First-principles data

matlockite-type BaFCl (P4/nmm, No. 129) by PBE0@PBE → theoretical E_g 7.66 eV
Cd5HgTe6 (C2/m, No. 12), at 2 GPa by PBE → a 22.34 angstrom, cell length b 4.255 angstrom, lattice parameter c 7.511 angstrom, crystal density 7.478 g/cm³, average nearest-neighbor distance ⟨d_NN⟩ 2.903 angstrom, shortest center-to-vertex distance in the Te coordination polyhedron 2.755 angstrom
YCl3, 2D sheet, -0.75% biaxial strain in its plane by PET-OMAD-S (machine-learned potential) → E_strained − E_unstrained 0.424 meV/atom, mean normal membrane stress (tension positive) -0.175 N/m
Sc3AlIn2N6 (C2/m) by LDA → cell volume per atom 11.0 Å³/atom
wurtzite BeTe, -1.2% biaxial strain in the (0001) plane by HSE06@PBE → theoretical E_g 2.84 eV [lab value: unstrained BeTe (zincblende, F-43m): band gap 2.7 eV]
InGaPSb (P3m1, No. 156), +1% biaxial strain in the (0001) plane by PBEsol → cell volume per atom 27.3 Å³/atom
PbCdSeTe (R3m, No. 160) by LDA (remark: doubtful: it includes the strain energy of another functional's geometry) → enthalpy of formation -0.12 eV/atom
TiVSi4 (Amm2) by PBEsol → a 3.552 angstrom, cell length b 3.454 angstrom, lattice parameter c 13.01 angstrom, crystal density 4.392 g/cm³, average nearest-neighbor distance ⟨d_NN⟩ 2.468 angstrom, shortest center-to-vertex distance in the Si coordination polyhedron 2.389 angstrom